DFT results

Q: What does HSE06 give for the (110) facet of zircon ScVO4 (9.6 Å thick film)?
A: The calculated smallest valence-to-conduction band gap at the same k-point is 4.123 eV.
When bulk ScVO4 (I41/amd) is measured, the optical gap is 3.49 eV (77 K, lowest band of the luminescence excitation spectrum).

Q: What does HSE06 give for a neutral Cs vacancy in CsH (P-6m2) (36-atom cell, Cs-rich) (remark: doubtful: it includes the strain energy of another functional's geometry)?
A: The defect formation energy is 3.07 eV.

Q: What does BEEF-vdW give for neutral xenon in an interstitial position in Ti2Cl3I3 (Amm2) (32-atom cell, μi = μi(pure element)) (remark: doubtful: it includes the strain energy of another functional's geometry)?
A: The defect formation energy is 2.45 eV.

Task: estimate the EAM (force field) result for Zr4CoPt (I422) (remark: without LO-TO splitting).
Answer: highest phonon wavenumber at q = 0 (without LO–TO splitting) 234 1/cm

Q: What does r²SCAN give for the (001) surface of Na3LiWO5 (P-1) (14.1 Å film)?
A: The electron affinity (EA) is 1.04 eV.

Q: What does PBEsol give for CaMnRuP2 (F222)?
A: The average DOS within approximately ±0.4 eV of the Fermi level is 0.672 states/eV per atom, the spin polarization near the Fermi level is -30.63 % and the maximum spin magnetic moment on a single atom is 0.803 μ_B.

Q: What does PBEsol give for the (101) facet of Nb5Te4 (I4/m) (13.7 Å thick film)?
A: The average DOS within approximately ±0.2 eV of the Fermi level is 0.670 states/eV per atom.

Q: What does r²SCAN give for sulfur incorporated on the phosphorus sublattice in Ca5SbP2 (Fmmm) (1/8 substitution)?
A: The lattice parameter a is 11.20 Å, the b-axis lattice constant is 11.21 Å, the c is 13.73 Å, the mean dopant–neighbour distance over the 8 closest atoms is 3.022 Å and the change in cell volume per atom is -0.376 %.

Task: estimate the r2SCAN+rVV10 result for Mg4B15Ge (P1) (two dopants in close proximity) (remark: doubtful).
Answer: pair association energy (negative favors association) -0.968 eV

Task: estimate the HSE06 result for the (100) facet of Ta2InSe2S2 (Imm2) (5.1 Å thick film) (remark: doubtful).
Answer: WF 4.47 eV

Q: What does r²SCAN give for Ag2SnS2Se (Cmc2_1)?
A: The directionally averaged hole effective mass (harmonic mean) is 0.242 m0.

Task: estimate the HSE06 result for LaPdSi (P2_13).
Answer: K0 95 GPa

Q: What does PBEsol give for Ti4SnC2Se (P-6m2)?
A: The V/N is 13.8 Å³ per atom.

Q: What does LDA give for a two-dimensional structure of Ta2AgF12 (P-1) (1-layer)?
A: The WF is 8.67 eV.

Task: estimate the optB88-vdW result for Ta5Nb3Si6 (Amm2).
Answer: average DOS within approximately ±0.4 eV of the Fermi level 0.530 states/eV per atom

Q: What does MS-B86bl give for scandium incorporated on the titanium sublattice in Ti2AlC MAX phase (1/16 substitution)?
A: The average DOS within approximately ±0.4 eV of the Fermi level is 0.391 states/eV per atom.

Q: What does PET-OMat-S (machine-learned potential) give for HfZr2Cr2N5 (C2/m) (remark: without LO-TO splitting)?
A: The highest phonon wavenumber at q = 0 (without LO–TO splitting) is 599 1/cm.

Q: What does HSE06 give for a neutral barium-on-potassium antisite in KBaHgSb (F-43m) (32-atom cell, μi = μi(pure element)) (remark: doubtful: it includes the strain energy of another functional's geometry)?
A: The defect formation energy is -0.47 eV.

Task: estimate the HSEsol result for vanadium incorporated on the titanium sublattice in Y2TiInN (P4/mmm) (16.7% V-doped).
Answer: total spin moment per cell 11.98 μ_B and maximum spin magnetic moment on a single atom 2.191 μ_B

Task: estimate the r²SCAN result for palladium incorporated on the nickel sublattice (11-fold site) in Ni2Ge (P6_3/mmc) (1/24 substitution).
Answer: lattice parameter a 4.000 Å, c 5.057 Å, mean dopant–neighbour distance over the 11 closest atoms 2.601 Å and change in cell volume per atom 1.492 %

Q: What does PBEsol give for copper incorporated on the chromium sublattice in TaCrB4 (P6/mmm) (1/4 substitution)?
A: The average DOS within approximately ±0.4 eV of the Fermi level is 0.367 states/eV per atom, the spin polarization near the Fermi level is 24.84 %, the total spin moment per cell is 4.634 μ_B and the maximum spin magnetic moment on a single atom is 1.498 μ_B.

Q: What does HSE06 give for a neutral zinc-on-magnesium antisite in MgZn2Te3 (Cmc2_1) (simulation box of 24 atoms)?
A: The average outward movement of the atoms coordinating the defect site is -0.090 Å and the largest atomic shift in the host crystal is 0.119 Å.

Q: What does PET-OMAD-S (machine-learned potential) give for Ti4Rh5Al (P4/mmm)?
A: The V/N is 14.2 Å³ per atom.

Q: What does rSCAN give for MnZn (Pm-3m) (remark: doubtful)?
A: The V/N is 14.4 Å³ per atom.
When it is measured, the volume is 14.47 Å³/atom (diffraction).

Task: estimate the r²SCAN result for copper incorporated on the gold sublattice in SrMgAu2Ge2 (C2/m) (1/8 substitution).
Answer: lattice parameter a 7.620 Å, b-axis lattice constant 4.395 Å, c 7.529 Å, mean dopant–neighbour distance over the 7 closest atoms 2.679 Å and change in cell volume per atom -0.814 %

Q: What does PBEsol give for the (101) facet of Ru3ZnSi2 (P4/mmm) (11.1 Å thick film)?
A: The specific surface energy is 2.67 J/m2.

Task: estimate the r²SCAN result for YIrGe (Pnma).
Answer: formation energy from the elements -1.03 eV per atom

Q: What does HSE06 give for gold incorporated on the hafnium sublattice in Hf2Ge (I4/mcm) (1/16 substitution)?
A: The substitution energy E_sub is 2.25 eV.

Task: estimate the BLYP result for Pd substituting for Ge in Fe3Ge (Pm-3m) (1 in 8) (remark: doubtful).
Answer: total spin moment per cell 53.41 μ_B

Q: What does r²SCAN give for the (111) facet of vacancy-ordered double perovskite Cs2TeCl6 (18.1 Å thick film)?
A: The calculated Eg is 2.96 eV.
Measurements on bulk Cs2TeCl6 (Fm-3m) find an optical gap of 2.51 eV (powder, optical absorption edge).

Q: What does r²SCAN give for germanium incorporated on the tin sublattice in HgSnSe (P3m1) (1/9 substitution)?
A: The lattice parameter a is 4.178 Å, the c is 5.621 Å, the mean dopant–neighbour distance over the 6 closest atoms is 2.855 Å and the change in cell volume per atom is -2.620 %.

Q: What does r2SCAN+rVV10 give for the (110) surface of MnAl (Pm-3m) (10.3 Å film)?
A: The WF is 4.53 eV.